We ran WC on trigonal Cu2ZrP2 [P-3m1] and found that its mean density of states in a window of roughly ±0.2 eV centred on EF is 0.143 states/eV per atom.
When tungsten substituting for molybdenum (WMo) in hexagonal TiMoN2 [P63/mmc] (1 in 8) is calculated with PBE, the mean density of states in a window of roughly ±0.4 eV centred on EF is 0.531 states/eV per atom.
When a neutral titanium vacancy defect (VTi) (site 2 of 3) in monoclinic TlTi5Se8 [C2/m] (28-atom cell) is calculated with PBE, the avg. 1NN radial relaxation around the defect (+ outward, − inward) is -0.045 Å and the max. displacement of host atoms is 0.724 Å.
When a neutral Se vacancy (next to 3 Mg and 1 Zn) in MgZnSe2 [R3m] (28-atom cell, from the pure elements) is calculated with AM05 (remark: doubtful: it includes the strain energy of another functional's geometry), the energy of formation is 3.45 eV.
When the (0001) facet of hexagonal close-packed Ni (14.1 Å film) is calculated with r2SCAN, the mean density of states in a window of roughly ±0.2 eV centred on EF is 1.581 states/eV per atom, the spin polarization around the Fermi energy is -81.51 % and the maximum local spin moment is 0.757 μB.
We ran PBEsol on a (010)-oriented slab of ordered Sc0.5In0.5N (about 9 Å thick, with Ga for the outermost Sc) and found that its average nearest-neighbor distance is 2.195 Å, its separation of the outermost nuclei along the surface normal is 6.894 Å and its substituent–host nearest-neighbor distance in the film is 2.079 Å.
When the (10-10) facet of rhombohedral ordered Hf0.5Zr0.5N [R-3m] (3.7 Å film) is calculated with r2SCAN, the theoretical band gap Eg is 0.00 eV.
When a neutral selenium vacancy defect (VSe) (next to 2 Bi and 1 Sb) in a sheet of BiSbSe2Te (20-atom cell) is calculated with LDA, the ionization potential is 5.14 eV.
When the (110) facet of tetragonal WGe2 [I4/mmm] (14.0 Å film) is calculated with PBEsol, the γ_surf is 1.96 J m⁻².
When the (110) facet of tetragonal ordered Ta0.5Nb0.5C [P4/mmm] (6.7 Å film) is calculated with PBEsol, the electron work function is 3.58 eV.
When the (11-20) facet of rhombohedral RuNi [R-3m] (7.8 Å film) is calculated with r2SCAN, the mean density of states in a window of roughly ±0.2 eV centred on EF is 1.673 states/eV per atom.
When a sheet of Ga3TeS2 is calculated with PBEsol, the ionization potential is 5.68 eV.
We ran LDA on lithium substituting for copper (LiCu) (site 2 of 3) in orthorhombic RuCu3Al8 [C222] (1 in 9) and found that its a-axis lattice constant is 4.893 Å, its length of lattice vector b is 8.368 Å, its lattice constant c is 8.512 Å, its ⟨dNN⟩ (dopant site, 10-fold coordination) is 2.569 Å and its lattice volume change on a per-atom basis is 0.525 %.
We ran LDA on monoclinic NbAs2 [C2/m] and found that its a-axis lattice constant is 9.271 Å, its length of lattice vector b is 3.341 Å, its lattice constant c is 7.715 Å, its ρ is 7.745 g/cm^3, its average nearest-neighbor distance is 2.578 Å and its conventional unit cell angle β is 119.4 °. Experiment gives it a = 9.356, b = 3.383, c = 7.797 Å (powder X-ray diffraction, on the paper's own axes) and a density of 7.41 g/cm³ (monoclinic).
We ran PET-MAD-S 1.6 (machine-learned potential) on silicon substituting for gallium (SiGa) (next to 1 As, 3 In and 3 Li) in trigonal Li2InGa2As [P3m1] (1 in 12) and found that its substitution energy is 0.59 eV.
We ran RPBE on rhombohedral ordered InP0.5Sb0.5 [R-3m] and found that its mean density of states in a window of roughly ±0.4 eV centred on EF is 0.437 states/eV per atom.
When a sheet of Hf6Ta2TeSSe14 is calculated with PBE (remark: doubtful), the mean density of states in a window of roughly ±0.4 eV centred on EF is 0.311 states/eV per atom.
When a neutral tellurium vacancy defect (VTe) (site 4 of 4) in monoclinic Mo2SSeTe2 [Cm] (24-atom cell, from the pure elements) is calculated with rVV10, the energy of formation is 2.53 eV.
We ran PBEsol on the (111) surface of Ru [Fm-3m] (10.9 Å film) and found that its γ_surf is 2.72 J m⁻².
When copper substituting for zinc (CuZn) in a sheet of ZnGa2S4 (1 in 4) is calculated with HSEsol, the ionization potential is 5.27 eV.
When a neutral Al-on-In antisite (site 2 of 2) in In2Ga3AlN6 [P3m1] (36-atom cell, from the pure elements) is calculated with PET-OMat-S (machine-learned potential), the energy of formation is -3.42 eV.
When a neutral fluorine vacancy defect (VF) (site 2 of 4) in tetragonal CsAs4F13 [I-4] (36-atom cell) is calculated with r2SCAN+D3(BJ), the total spin moment ms of the cell is 1 μB and the maximum local spin moment is 0.142 μB.
We ran EAM (force field) on rhombohedral Fe3Ni2 [R-3m] and found that its mean atomic volume is 11.2 Å3/atom.
When the (110) facet of B1 NaH (8.5 Å film) is calculated with PBEsol, the electron affinity χ is 1.41 eV.